First-principles data

monoclinic Nb1 Se5 Ta1 (Cm), +1.5% uniaxial strain along [001] | DFT (PBE) | lattice constant a 10.19 Å | lattice parameter b 8.597 Å | c 6.791 Å | D_calc 4.911 g/cm3 | average nearest-neighbor distance 2.402 Å | shortest Ta nearest-neighbour distance 2.358 Å
Ga2AlNAs2 (P3m1), -1.5% biaxial strain in the (0001) plane | DFT (PBE) | average volume per atom 19.0 Å³/atom
B4 magnesium monosulfide | PET-OMat-S (machine-learned potential) | average volume per atom 23.1 Å³/atom [experimental value: MgS (Fm-3m): volume 17.61 Å³/atom (diffraction)]
trigonal Hf1 Mo1 Se2 Te2 (P3m1) | r2SCAN+rVV10 | average volume per atom 25.3 Å³/atom
monoclinic O5 Sn1 W1 (Pm) | SevenNet-l3i5 (machine-learned potential) (remark: without LO-TO splitting) | highest-frequency Γ mode without LO–TO splitting 848 cm^-1
tetragonal zirconium(IV) oxide (ZrO2) (P42/nmc) | MACE-MPA-0 (machine-learned potential) | ΔE vs. fluorite phase -32.79 meV per atom
GaAl4Sb5 (Cm) | MACE-MPA-0 (machine-learned potential) | E_f -0.17 eV/atom
rhombohedral Ag2 Ni3 P1 (R-3m), on the lattice of Mg2Ni3P | DFT (PBE) | electronic DOS in a window of about ±0.2 eV centered on the Fermi energy 0.691 states/eV per atom